DFT results

CsRbLi2Br4 in Imm2, No. 44, applied [100]–[010] shear of +2.4%
functional: vdW-DF-C09
mean electron mass: 0.36 m_e

NaCa2Fe2N3 in Cc, No. 9
functional: r²SCAN
remark: doubtful
hole mass (harmonic mean over directions): 1.192 m_e

MnMoPtNi in Pmmm, No. 47
functional: MS-PBEl
remark: doubtful: it includes the strain energy of another functional's geometry
energy of formation: -0.20 eV/atom

Co2PtCu in Pmmm, No. 47
functional: r²SCAN
density of states within about 0.2 eV of the Fermi level: 0.728 states/eV per atom
mean Fermi velocity: 3.726 10⁵ m/s
spin polarisation near the Fermi level: -59.84 %
largest spin moment on one atom: 2.086 μB
orbital moment of the most magnetic element: 0.082 μB

Sc2O3 in Pbcn, on the lattice of In2O3
functional: PBE0
computed smallest direct gap: 6.060 eV
experiment: unstrained Sc2O3 (Ia-3): band gap = 6.3 eV

Ag2HgSiSe3Te in Cm, No. 8
functional: HSE12s
computed smallest direct gap: 0.966 eV

MgTi3Fe4 in R-3m, No. 166
functional: EAM (force field)
shear modulus (Hill average): 49.18 GPa
Young's modulus (Hill average): 131.9 GPa
elastic constant C11: 229.9 GPa
elastic constant C12: 105.0 GPa
elastic constant C13: 81.56 GPa
elastic constant C33: 252.8 GPa

Sr2Ni4Mg3Zn3 in P6/mmm, No. 191
functional: LAK
computed band gap: 0.00 eV

ZrMo3S6Te2 in P3m1, No. 156
functional: r2SCAN+D3(BJ)
energy of formation: -0.94 eV/atom

ZnHgSe2 in P-4m2
functional: TM
energy of formation: -0.35 eV/atom

Ag3Ge in P6_3/mmc, No. 194
functional: PET-OMat-S (machine-learned potential)
lowest optical phonon at the zone centre (negative if imaginary): -38.98 cm⁻¹

HfTaSnSe6 in P3m1, No. 156
functional: HSE06+D3(BJ)
density of states within about 0.2 eV of the Fermi level: 0.147 states/eV per atom

Fr9SbAs2 in Immm, No. 71
functional: HSE06
volume: 49.8 Å³/atom

Ti3VSiC2 in Cmcm, No. 63
functional: WC
density of states within about 0.4 eV of the Fermi level: 0.465 states/eV per atom

Hf4NbN4 in I4/m, at 5 GPa
functional: r²SCAN
density of states within about 0.2 eV of the Fermi level: 0.292 states/eV per atom

Zr3Se in Cmcm, +1.5% uniaxial strain along [010]
functional: HSE06
density of states within about 0.2 eV of the Fermi level: 0.418 states/eV per atom
energy relative to the unstrained cell: 2.450 meV/atom
uniaxial stress, positive in tension: 2.530 GPa